Simulation summary

HSE06 gives Ba2LaTaO6 (C2/m) (-1% biaxial strain parallel to (001)) a computed lowest direct bandgap of 5.220 eV.

HSE06+D3(BJ) predicts that Sc2H2IBr3 (P3m1) has a computed lowest direct bandgap of 3.150 eV.

sX-LDA gives InAl5As3Sb3 (P3m1) (-1.5% biaxial strain parallel to (11-20)) a computed lowest direct bandgap of 0.638 eV.

evGW@r²SCAN predicts that MgY2GeN4 (I-42m) has a computed lowest direct bandgap of 3.262 eV.

HISS predicts that SbAlO2S (P4mm) has a computed lowest direct bandgap of 3.805 eV and a harmonic mean of the directional hole effective masses of 0.455 m₀.

Experiment gives BN (hexagonal (h-BN), P63/mmc) a smallest direct gap of 6.4 eV (film, 300 K, photocurrent spectroscopy). r²SCAN gives BN (F-43m) (-1% uniaxial strain along [001]) a computed lowest direct bandgap of 9.485 eV.

In experiments on BiCuOS (P4/nmm), the band gap is 1.1 eV (tetragonal ZrCuSiAs type, powder, 300 K, UV-Vis diffuse reflectance). HSE06 gives bismuth copper oxysulfide (P4/nmm) a computed lowest direct bandgap of 1.579 eV.

HSE06 predicts that LuBiO3 (R-3) has a computed lowest direct bandgap of 3.695 eV.

evGW0@PBEsol gives Bi2Si2O7 (C2/m) (pressurized to 12 GPa) a computed lowest direct bandgap of 4.551 eV.

mTASK predicts that Cu2Ga2SeTe3 (C2) (-3.6% biaxial strain in (001), no Poisson relaxation) has a computed lowest direct bandgap of 1.349 eV.

RS-DDH+SOC gives Ba2SrPbS4 (P2/m) (lattice parameters set to Ba2SrPbSe4 values) a computed lowest direct bandgap of 3.114 eV.

HSE06 predicts that CaMgTe2 (R-3m) (-2.4% biaxial strain parallel to (0001)) has a computed lowest direct bandgap of 3.143 eV.

In experiments on SnS2 (CdI2 type (C6), P-3m1), the smallest direct gap is 2.88 eV (direct transition, optical absorption). LDA (VWN) predicts that tin disulfide (R-3m) has a computed lowest direct bandgap of 1.089 eV.

r²SCAN0 predicts that KRbAg2O4 (Amm2) has a computed lowest direct bandgap of 4.029 eV.

WC gives Mg2SnHg3Se3Te3 (Cm) (lattice parameters set to Mg2ZnHg3Se3Te3 values) a computed lowest direct bandgap of 0.793 eV.

LDA gives tellurium disulfide (P-3m1) (-3% biaxial strain parallel to (0001)) a computed lowest direct bandgap of 0.525 eV.